Calculated properties

formula, space group, case, theory, remark, volume [Å³ per atom], measured
Pb3HfNb2O9, "Cmmm, #65", -, MACE-MPA-0 (machine-learned potential), -, 14.1, -
Mn2Ru2O7, "Fd-3m, #227", -, PBE+U, -, 11.3, -
Hf2Ti3O10, R-3m, at 5 GPa, SevenNet-l3i5+D3(BJ) (machine-learned potential), -, 9.7, -
HgCl, I41/amd, -, PBEsol, doubtful, 24.9, HgCl (I4/mmm): volume = 27.35 Å³/atom (diffraction)
K2Al2SO3, R-3m, -, PBE, -, 20.3, -
Si5CGe4, "R3m, #160", +1% [1-100] uniaxial strain, r2SCAN, -, 19.3, -
CoAuGeSi, "Pmn21, #31", -, PBEsol, -, 14.6, -
AuAg2AsO4, I-42m, -, SevenNet-l3i5 (machine-learned potential), -, 15.4, -
Mg4CdZnO6, "P-3m1, #164", -, SevenNet-0 (machine-learned potential), -, 10.4, -
LaLuO3, "R-3c, #167", 16 GPa, PBEsol, -, 13.2, -
CdGa2S4, Fd-3m, -, LDA, -, 19.5, CdGa2S4 (I-4): volume = 22.37 Å³/atom (diffraction)
RuTiCN, "P63mc, #186", 2 GPa, PET-OMAD-S (machine-learned potential), -, 9.9, -
A15 V3Ge, -, -, PBEsol, -, 13.1, volume = 13.69 Å³/atom (diffraction)
high quartz (SiO2), -, -2% equibiaxial strain in (10-10), r2SCAN, -, 13.4, unstrained SiO2 (P6222): volume = 13.23 Å³/atom (diffraction)
IrPd2NiGe2, "P-4m2, #115", -, PBE, -, 14.9, -
Ba2ZrPbO6, "P4/mmm, #123", +3% [001] uniaxial strain, PET-OMAD-S+D3(BJ) (machine-learned potential), -, 15.1, -